HfTiS4 (P-3m1)
functional: rev-vdW-DF2
atomic volume: 20.6 Å³/atom

Ni2ZnGe (P4/mmm)
functional: rVV10
atomic volume: 12.6 Å³/atom

V3Mo2 (R-3m)
functional: AM05
atomic volume: 13.8 Å³/atom

hafnium tantalum germanide HfTaGe (I4/mmm)
functional: HSE06
atomic volume: 18.3 Å³/atom

HfNi2Si2 (I4/mmm), -1% uniaxial strain along [001]
functional: HSE06
atomic volume: 13.3 Å³/atom

sodium gallium selenide NaGaSe$_2$ (I$\bar{4}$2d)
functional: PET-MAD-S 1.6 (machine-learned potential)
atomic volume: 26.5 Å³/atom

palladium lead sulfide PdPbS$_4$ (C2/m)
functional: r2SCAN+D3(BJ)
atomic volume: 21.0 Å³/atom

α-lanthanum sulfide
functional: LDA
atomic volume: 23.8 Å³/atom
measured: volume 25.78 Å³/atom (diffraction)